First-principles data

When ordered GaP0.25As0.25Sb0.5 (P1, No. 1) is calculated with PBE, the theoretical energy band gap is 0.00 eV.
We ran MACE-MPA-0 (machine-learned potential) on tetragonal WSi2 (I4/mmm, No. 139) (under biaxial strain of -1% in the (100) plane) (remark: without LO-TO splitting) and found that its highest Γ-point phonon frequency is 421 cm-1. When WSi2 (I4/mmm) is measured, the highest zone-centre phonon is 450 cm⁻¹ (film, Raman scattering).
When SnPbSeTe (P4/mmm, No. 123) (ε = +3% along [001], all other strain components zero) is calculated with r²SCAN, the mean nearest-neighbour distance is 3.158 angstrom, the d_min(Te–first shell) is 3.158 angstrom and the maximum first-shell bond length around tellurium is 3.233 angstrom.
When Ca2BiNbO6 (Amm2, No. 38) is calculated with r²SCAN, the effective mass of electrons is 0.82 mₑ.
When Ge3Si3N8 (Pm) (+1% uniaxial strain along [100], other dimensions held) is calculated with HSE06@PBE, the theoretical minimum direct energy gap is 4.546 eV.
We ran SCAN on B2 AlPd (remark: doubtful) and found that its mean carrier speed at the Fermi energy is 10.37 10⁵ m/s.
When La2PbSiO6 (I4/m, No. 87) is calculated with PBE, the effective mass of electrons is 1.18 mₑ.
When CuAu-ordered GaAs0.5Sb0.5 (P-4m2, No. 115) (under biaxial strain of -2.4% in the (001) plane) is calculated with LDA, the strain energy is 9.796 meV per atom and the mean in-plane stress σ∥ (positive = tensile) is -2.708 GPa.
We ran PBE on Cs3La3Si2I4 (Cc, No. 9) (under biaxial strain of -0.5% in the (001) plane) and found that its theoretical minimum direct energy gap is 0.641 eV.
When ordered IrPtGe0.5Si1.5 (Pm, No. 6) (under uniaxial strain of +3% in the [100] direction) is calculated with PET-OMAD-S (machine-learned potential), the strain energy is 9.719 meV per atom and the uniaxial stress (tension positive) is 6.623 GPa.
We ran PBE+D3 on KLaSn2O6 (I-42m, No. 121) and found that its effective mass of electrons is 0.33 mₑ.
When GaAlS3 (Cm, No. 8) is calculated with MACE-MPA-0 (machine-learned potential), the isotropic shear modulus μ (Hill approximation) is 30.54 GPa, the VRH-averaged elastic modulus E is 80.08 GPa, the isotropic Poisson ratio (VRH) is 0.311, the polycrystalline longitudinal elastic wave velocity vl is 5.844 km/s, the transverse wave speed cT in a polycrystalline solid is 3.061 km/s and the elastic Debye temperature θD is 377.7 K.